Calculated properties

compound  symmetry  case  method  remark  result  experiment
Cr2SiO4  Fddd  no spin  r2SCAN+U  -  atomic volume 11 Å³/atom  Cr2SiO4 (Fddd): volume 10.89 Å³/atom (diffraction)
ordered AuI0.75Cl0.25  Cmm2, no. 35  -  r2SCAN+rVV10  without LO-TO splitting  highest Γ-point phonon frequency 297 cm^-1  -
TlCl  P2_13, no. 198  -  r2SCAN+rVV10  -  density 6.68 g/cm^3; energy relative to competing phases 35 meV atom⁻¹; cohesive energy 3.01 eV atom⁻¹  TlCl (Pm-3m): cohesive energy 121.7 kcal/mol; TlCl (cubic, Pm-3m): density 7 g/cm³ (293 K)
CuCoO3  R32, no. 155  -  r2SCANh  -  atomic volume 9 Å³/atom  -
NO2  R3m, no. 160  -  HSE06 hybrid DFT  -  computed minimum vertical gap between the valence and conduction bands 2.71 eV  -
Rb3Mn2OsH9  R-3m  -  HSE06+D3  -  computed minimum vertical gap between the valence and conduction bands 2.88 eV; density 4.46 g/cm^3  -
Cs2TlRuF6  Fm-3m  -  r2SCAN meta-GGA  -  ΔHf -2.4 eV atom⁻¹  -
Np3Zr3Ru4Pb2  P4/mmm, no. 123  -  GGA-PBE  -  ΔHf -0.2 eV atom⁻¹  -
Ac2SnO2S3  Pnma, no. 62  -  r2SCAN meta-GGA  -  atomic volume 22 Å³/atom  -
BaVO3  P63/mmc  -  GGA-PBE  -  density 5.61 g/cm^3; energy relative to competing phases 138 meV atom⁻¹; cohesive energy 5.97 eV atom⁻¹; N(EF) 0.67 per eV per atom  -
ScIr3B2  P6/mmm  -  r2SCAN meta-GGA  -  shear modulus 150 GPa; modulus of elasticity in tension 380 GPa  -
CuFeF4  I4/mcm, no. 140  -  r2SCAN meta-GGA  the magnetic order is undecided  maximum local magnetic moment 3.73 μ_B; μ_0M_s 0.14 T; modulus of the electron spin polarization P(EF) 12 %  -